Calculated properties

At the LDA level, Al2InP3 in P6322 shows a volume of 17.3 Å³ per atom.
According to PET-MAD-S 1.6 (machine-learned potential), MgZnO2 in P-6m2 has a volume of 11.1 Å³ per atom.
At the r²SCAN+D3(BJ) level, Sn3TeS3Se2 in P3m1 shows a volume of 25.6 Å³ per atom.
At the MACE-MPA-0+D3(BJ) (machine-learned potential) level, YOI in R-3m shows a volume of 23.7 Å³ per atom.
According to HSE, InTaTe4 in P2/c has a volume of 31.4 Å³ per atom.
At the HSE level, InGa5AlAs7 in R3m shows a volume of 23.7 Å³ per atom.
At the GGA-PBEsol level, TiRhCuAl in F-43m shows a volume of 13.6 Å³ per atom.
At the r²SCAN level, W2SO5 in P4mm (+1% biaxial strain in the (110) plane) shows a volume of 18.4 Å³ per atom.
At the BLYP level, BaPtIn3 in I4mm shows a volume of 30.0 Å³ per atom.
According to r²SCAN, Nb2O5 in C2/m has a volume of 17.4 Å³ per atom. Experimentally, it has a volume of 14.64 Å³/atom (diffraction).
At the optB86b-vdW level, SrIr3Ga2 in P6/mmm shows a volume of 17.8 Å³ per atom.
According to HSE, HfZr2SiO8 in I-42m (at 5 GPa) has a volume of 10.4 Å³ per atom.
At the PET-MAD-S 1.6 (machine-learned potential) level, CuSnAsTe in R3m shows a volume of 27.3 Å³ per atom.
According to GGA-PBEsol, Ga3AlP4 in P-4m2 (+1.5% biaxial strain in the (001) plane) has a volume of 20.5 Å³ per atom.
At the r²SCAN level, SrLuAgSe3 in Cmcm shows a volume of 25.2 Å³ per atom.
According to LDA, MgCuZnCdSe4 in I-4 (at 2 GPa) has a volume of 22.8 Å³ per atom.
At the GGA-PBEsol level, Cu4Zn2Sn2Se7S in P1 shows a volume of 22.2 Å³ per atom.
According to rVV10, WMo2Se2Te4 in P3m1 (-2% biaxial strain in the (0001) plane) has a volume of 24.6 Å³ per atom.
At the EAM (force field) level, Cu2Al3 in P-3m1 shows a volume of 16.0 Å³ per atom.
At the r²SCAN level, Sr2AlO3H in I4mm (at 12 GPa) shows a volume of 11.8 Å³ per atom.
At the LDA level, HgZnSe2 in Pna21 shows a volume of 24.7 Å³ per atom.
According to HSE06+D3, SiAsS in P-1 has a volume of 23.9 Å³ per atom.
At the GGA-PBEsol level, Y2MnRu3Si4 in C222 (remark: doubtful: it relaxed to a cell whose proportions differ from the given one's by over 8%) shows a volume of 16.0 Å³ per atom.
At the GGA-PBEsol level, Y2SiS in C2/m shows a volume of 22.2 Å³ per atom.
At the GGA-PBEsol level, Li2SrSe2 in P-3m1 shows a volume of 22.5 Å³ per atom.
According to r²SCAN+D3(BJ)-ATM, Sc2Te in P63mc has a volume of 26.0 Å³ per atom.
At the r²SCAN level, Na2ZnSnSe4 in I-42m shows a volume of 28.6 Å³ per atom.
At the r²SCAN+D3(BJ)-ATM level, tetragonal scheelite BiVO4 (-2% biaxial strain in the (001) plane) shows a volume of 12.4 Å³ per atom. Measurements on unstrained BiVO4 (Pbcn) find a volume of 13.51 Å³/atom (diffraction).
According to GGA-PBEsol, WRuCoNi in Pmmm has a volume of 12.3 Å³ per atom.
At the PET-MAD-S 1.6 (machine-learned potential) level, ordered AlAs0.2Sb0.8 in Imm2 (at 2 GPa) shows a volume of 27.2 Å³ per atom.
At the r²SCAN+rVV10 level, AcF2I in P-3m1 shows a volume of 24.0 Å³ per atom.
According to HSE, BaLiIn3 in I-4m2 has a volume of 29.0 Å³ per atom.